Q: What does r2SCAN+rVV10 give for BaSnGeH in P4/nmm, no. 129?
A: The total magnetic moment per atom is 0.00 μB/atom.

Task: estimate the r2SCAN+rVV10 result for K2NiCl6 in Fm-3m.
Answer: total magnetic moment per atom 0.00 μB/atom

Task: estimate the DFT (r2SCAN) result for KNa2B3O6 in C2/c, no. 15 (remark: without LO-TO splitting).
Answer: highest-frequency Γ mode without LO–TO splitting 1564 cm^-1

Q: What does at 2090 nm, r2SCAN carried to HSE06's gap by Miller's rule give for MgGa2Te2Se2 in P1, no. 1 (wavelength: 2090)?
A: The largest effective nonlinear optical coefficient d_eff under phase matching at 2090 nm is 41.37 pm/V, the squared phase-matched non-linear coefficient over refractive index cubed at 2090 nm is 100.083 pm²/V², the powder d_eff (λ = 2090 nm) is 37.61 pm/V and the maximum SHG coefficient d for parallel pump and harmonic polarizations at 2090 nm is 69.60 pm/V.

Task: estimate the a learned potential, at 300 K with vibrations, on a structure that the potential relaxed and DFT didn't result for Cu2HgIn3 in Pmma, no. 51.
Answer: mean atomic volume at T = 300 K from a machine-learned force field with lattice vibrations 20.57 Å^3/atom

Q: What does r2SCAN+rVV10 give for Cs2K8U5O20 in I4/mmm, no. 139?
A: The heat of formation is -2.87 eV/atom.

Task: estimate the Boltzmann equation in PET-OMat, on a structure that the potential relaxed and DFT didn't result for Li3VO4 in P-43m, no. 215 (temperature: 300).
Answer: relative weight of the Wigner coherence term in κ_lat at 300 K (BTE with an ML interatomic potential) 3 %, relative weight of the four-phonon channel in the scattering of phonons that carry heat, from MLIP-based Boltzmann transport at 300 K 7 % and thermal-conductivity-weighted median phonon mean free path at 300 K from the BTE with a machine-learning interatomic potential 24.3 nm

Task: estimate the r2SCAN, Reuss's bound at 300 K result for Ba3Ho4O9 in R-3c.
Answer: B_R (300 K, r2SCAN) 114.5 GPa

Q: What does DFT (r2SCAN) give for SrNi4Si in P-6m2, no. 187?
A: The heat of formation is -0.25 eV/atom.

When MgAl2O4 (Fd-3m) is measured, the density is 3.59 g/cm³ (cubic, theoretical density).
Q: What does hybrid DFT (HSE06) give for MgAl2O4 spinel in Fd-3m?
A: The calculated smallest direct band-gap energy E_g,dir is 7.22 eV, the ρ_calc is 3.59 g/cc and the formation energy ΔE_cp relative to the most competing phases is -47 meV/atom.

Task: estimate the DFT (r2SCAN) result for Li3ZnGa2 in I41/amd.
Answer: transparency bandwidth above the lowest plasmon energy 0.00 eV, energy width of the hyperbolic regime 0.00 eV, C* 19, lightness in CIE L*a*b* colour space 65, color coordinate a* -8 and CIE b* -17

Q: What does DD-r2SCANH with spin-orbit coupling give for Sr2HgO2Cl2 in C2/m, no. 12?
A: The excess of the smallest direct bandgap over the fundamental bandgap at the DD-r2SCANH level is 0.41 eV.

In experiments on ZrO2 (Fm-3m), the volume is 11.34 Å³/atom (diffraction).
Q: What does r2SCAN+rVV10 give for cubic ZrO2 in Fm-3m, no. 225?
A: The cell volume per atom is 10.9 Å^3/atom.

Task: estimate the r2SCAN+rVV10 result for YNi4P2 in P4_2/mnm, no. 136.
Answer: ρ_calc 7.25 g/cc, cohesive energy per atom 5.31 eV/atom and electronic density of states at the Fermi level N(E_F) 0.71 per eV per atom

Q: What does r2SCAN+rVV10 give for ThBC in Cmcm, no. 63?
A: The largest principal plasma frequency is 5.04 eV and the ħω_p,max − ħω_p,min is 1.84 eV.

Q: What does r2SCAN+rVV10 give for BaSe2 in C2/c, no. 15?
A: The conduction-band effective mass is 0.30 m_e.